DFT results

PET-OMat-S (machine-learned potential) gives Sr3P2 [C2/m] an isotropic shear modulus μ (Hill approximation) of 17.35 GPa, a VRH-averaged elastic modulus E of 44.49 GPa, a highest Γ-point phonon frequency of the simulation cell of 278.2 cm-1, a Poisson's ratio (Voigt–Reuss–Hill average) of 0.282, an aggregate compressional wave velocity V_P of 4.176 km/s and a polycrystalline shear wave velocity of 2.301 km/s.
PET-OMAD-S (machine-learned potential) predicts that ZrTaZn [Imma] has an isotropic shear modulus μ (Hill approximation) of 54.66 GPa, a VRH-averaged elastic modulus E of 143.6 GPa, a Poisson's ratio (Voigt–Reuss–Hill average) of 0.314, an aggregate compressional wave velocity V_P of 4.406 km/s, a polycrystalline shear wave velocity of 2.296 km/s and a Debye temperature from elastic wave velocities of 291.8 K.
PET-OMat-S (machine-learned potential) gives Cd6S3SeTe2 [C2/m] an isotropic shear modulus μ (Hill approximation) of 23.14 GPa, a VRH-averaged elastic modulus E of 60.72 GPa, a Poisson's ratio (Voigt–Reuss–Hill average) of 0.312, an aggregate compressional wave velocity V_P of 3.648 km/s, a polycrystalline shear wave velocity of 1.907 km/s and a Debye temperature from elastic wave velocities of 220.1 K.
SevenNet-0 (machine-learned potential) predicts that AlSiO3 [P-31m] has an isotropic shear modulus μ (Hill approximation) of 68.98 GPa, a VRH-averaged elastic modulus E of 177.6 GPa, a single-crystal elastic constant C11 of 301.5 GPa, a single-crystal elastic constant C12 of 87.08 GPa, a single-crystal elastic constant C13 of 54.98 GPa and a single-crystal elastic constant C33 of 263.0 GPa.
PET-OMAD-S (machine-learned potential) predicts that Ca2AuP [R3m] has an isotropic shear modulus μ (Hill approximation) of 18.55 GPa, a VRH-averaged elastic modulus E of 48.38 GPa, a single-crystal elastic constant C11 of 65.67 GPa, a single-crystal elastic constant C12 of 33.58 GPa, a single-crystal elastic constant C13 of 26.88 GPa and a single-crystal elastic constant C33 of 65.13 GPa.
EAM (force field) gives ordered Zr0.75Ti0.25AuAl [C2/m] (remark: doubtful: it relaxed to a cell whose proportions differ from the given one's by over 8%) an isotropic shear modulus μ (Hill approximation) of 23.45 GPa, a VRH-averaged elastic modulus E of 65.55 GPa, a highest Γ-point phonon frequency of the simulation cell of 241.8 cm-1, a Poisson's ratio (Voigt–Reuss–Hill average) of 0.398, an aggregate compressional wave velocity V_P of 3.983 km/s and a polycrystalline shear wave velocity of 1.641 km/s.
EAM (force field) predicts that ZrTiTa10 [C2/m] has an isotropic shear modulus μ (Hill approximation) of 63.78 GPa, a VRH-averaged elastic modulus E of 170.8 GPa, a highest Γ-point phonon frequency of the simulation cell of 227.9 cm-1, a formation energy referenced to the Cmmm phases of TiTa5 and ZrTa5 of -4.369 meV/atom, a Poisson's ratio (Voigt–Reuss–Hill average) of 0.339 and an aggregate compressional wave velocity V_P of 4.218 km/s.
LDA predicts that LiNbOsSi [F-43m] has an isotropic shear modulus μ (Hill approximation) of 102.1 GPa, a VRH-averaged elastic modulus E of 264.6 GPa, a single-crystal elastic constant C11 of 299.4 GPa, a single-crystal elastic constant C12 of 173.6 GPa, a single-crystal elastic constant C44 of 141.3 GPa and a Poisson's ratio (Voigt–Reuss–Hill average) of 0.295.
PET-OMat-S (machine-learned potential) gives Sc3CoPd2Ag3Zn3 [Imm2] an isotropic shear modulus μ (Hill approximation) of 16.22 GPa, a VRH-averaged elastic modulus E of 46.15 GPa, a highest Γ-point phonon frequency of the simulation cell of 229.1 cm-1, a formation energy referenced to the F-43m phases of ScPdAgZn and ScCoAgZn of -6.030 meV/atom, a Poisson's ratio (Voigt–Reuss–Hill average) of 0.423 and an aggregate compressional wave velocity V_P of 3.963 km/s.
SevenNet-0 (machine-learned potential) predicts that SrZnC2N4 [Cmcm] has an isotropic shear modulus μ (Hill approximation) of 16.70 GPa, a VRH-averaged elastic modulus E of 45.85 GPa, a Poisson's ratio (Voigt–Reuss–Hill average) of 0.373, an aggregate compressional wave velocity V_P of 5.045 km/s, a polycrystalline shear wave velocity of 2.272 km/s and a Debye temperature from elastic wave velocities of 309.7 K.
MACE-MPA-0+D3(BJ) (machine-learned potential) gives TaS2H [R3m] an isotropic shear modulus μ (Hill approximation) of 31.83 GPa, a VRH-averaged elastic modulus E of 79.45 GPa, a single-crystal elastic constant C11 of 214.9 GPa, a single-crystal elastic constant C12 of 54.46 GPa, a single-crystal elastic constant C13 of 2.08 GPa and a single-crystal elastic constant C33 of 52.34 GPa.
PET-OMat-S+D3(BJ) (machine-learned potential) predicts that HfCl2IBr [Pc] has an isotropic shear modulus μ (Hill approximation) of 5.69 GPa, a VRH-averaged elastic modulus E of 14.45 GPa, a highest Γ-point phonon frequency of the simulation cell of 290.8 cm-1, a formation energy referenced to the P2/c phases of HfCl2Br2 and HfCl2I2 of 3.159 meV/atom and a Poisson's ratio (Voigt–Reuss–Hill average) of 0.269.
PBEsol gives CdGaSbTe [R3m] an isotropic shear modulus μ (Hill approximation) of 21.33 GPa, a VRH-averaged elastic modulus E of 55.31 GPa, a single-crystal elastic constant C11 of 75.54 GPa, a single-crystal elastic constant C12 of 29.26 GPa, a single-crystal elastic constant C13 of 27.24 GPa and a single-crystal elastic constant C33 of 90.12 GPa.
PET-OMAD-S (machine-learned potential) gives RuSbAs [P21/c] an isotropic shear modulus μ (Hill approximation) of 50.01 GPa, a VRH-averaged elastic modulus E of 131.3 GPa, a Poisson's ratio (Voigt–Reuss–Hill average) of 0.312, an aggregate compressional wave velocity V_P of 4.646 km/s, a polycrystalline shear wave velocity of 2.426 km/s and a Debye temperature from elastic wave velocities of 300.8 K.
PET-OMAD-S (machine-learned potential) predicts that ZnPbPAs [R3m] has an isotropic shear modulus μ (Hill approximation) of 25.42 GPa, a VRH-averaged elastic modulus E of 65.81 GPa, a single-crystal elastic constant C11 of 101.2 GPa, a single-crystal elastic constant C12 of 41.10 GPa, a single-crystal elastic constant C13 of 22.85 GPa and a single-crystal elastic constant C33 of 104.5 GPa.
PET-OMat-S (machine-learned potential) predicts that Sr2ZnAl3 [Cm] has an isotropic shear modulus μ (Hill approximation) of 26.57 GPa, a VRH-averaged elastic modulus E of 65.08 GPa, a Poisson's ratio (Voigt–Reuss–Hill average) of 0.225, an aggregate compressional wave velocity V_P of 4.570 km/s, a polycrystalline shear wave velocity of 2.723 km/s and a Debye temperature from elastic wave velocities of 307.6 K.
PET-OMAD-S (machine-learned potential) predicts that Cs2LiAlCl6 [Fm-3m] has an isotropic shear modulus μ (Hill approximation) of 12.17 GPa, a VRH-averaged elastic modulus E of 31.18 GPa, a single-crystal elastic constant C11 of 32.43 GPa, a single-crystal elastic constant C12 of 19.36 GPa, a single-crystal elastic constant C44 of 18.44 GPa and a Poisson's ratio (Voigt–Reuss–Hill average) of 0.281.
PET-OMat-S (machine-learned potential) predicts that ScTaC2 [R-3m] has an isotropic shear modulus μ (Hill approximation) of 171.9 GPa, a VRH-averaged elastic modulus E of 413.2 GPa, a single-crystal elastic constant C11 of 471.2 GPa, a single-crystal elastic constant C12 of 113.7 GPa, a single-crystal elastic constant C13 of 120.6 GPa and a single-crystal elastic constant C33 of 426.8 GPa.
PET-OMat-S (machine-learned potential) gives Ca6PtO8 [Fm-3m] an isotropic shear modulus μ (Hill approximation) of 61.05 GPa, a VRH-averaged elastic modulus E of 153.2 GPa, a single-crystal elastic constant C11 of 200.3 GPa, a single-crystal elastic constant C12 of 55.95 GPa, a single-crystal elastic constant C44 of 54.59 GPa and a Poisson's ratio (Voigt–Reuss–Hill average) of 0.255.
PBEsol gives SrZn2As2 [P-3m1] an isotropic shear modulus μ (Hill approximation) of 32.05 GPa, a VRH-averaged elastic modulus E of 81.84 GPa, a single-crystal elastic constant C11 of 122.7 GPa, a single-crystal elastic constant C12 of 33.53 GPa and a single-crystal elastic constant C13 of 32.54 GPa.
PBEsol predicts that ordered GaSb0.2As0.8 [I-4m2] has an isotropic shear modulus μ (Hill approximation) of 39.70 GPa, a VRH-averaged elastic modulus E of 98.85 GPa, a single-crystal elastic constant C11 of 125.2 GPa, a single-crystal elastic constant C12 of 22.85 GPa, a single-crystal elastic constant C13 of 46.08 GPa and a single-crystal elastic constant C33 of 101.4 GPa.
PET-OMAD-S (machine-learned potential) gives Ca2CuAl7 [P4mm] an isotropic shear modulus μ (Hill approximation) of 34.09 GPa, a VRH-averaged elastic modulus E of 86.16 GPa, a single-crystal elastic constant C11 of 94.56 GPa, a single-crystal elastic constant C12 of 39.34 GPa, a single-crystal elastic constant C13 of 41.01 GPa and a single-crystal elastic constant C33 of 118.6 GPa.
PET-OMat-S (machine-learned potential) gives BaPt2Cu3 [P6/mmm] an isotropic shear modulus μ (Hill approximation) of 39.91 GPa, a VRH-averaged elastic modulus E of 105.5 GPa, a single-crystal elastic constant C11 of 128.5 GPa, a single-crystal elastic constant C12 of 67.60 GPa, a single-crystal elastic constant C13 of 81.25 GPa and a single-crystal elastic constant C33 of 192.0 GPa.
PET-OMAD-S (machine-learned potential) predicts that zinc blende BN has an isotropic shear modulus μ (Hill approximation) of 336.7 GPa, a VRH-averaged elastic modulus E of 771.8 GPa, a single-crystal elastic constant C11 of 707.3 GPa, a single-crystal elastic constant C12 of 191.8 GPa, a single-crystal elastic constant C44 of 402.5 GPa and a Poisson's ratio (Voigt–Reuss–Hill average) of 0.146. When it is measured, the shear modulus is 405 GPa (cubic, polycrystal, 298 K), the Young's modulus is 850 GPa (cubic, ceramic, 298 K), the C11 is 820 GPa (cubic, 298 K), the C12 is 190 GPa (cubic, 298 K), the C44 is 480 GPa and the Poisson's ratio is 0.12 (cubic, polycrystal, 298 K).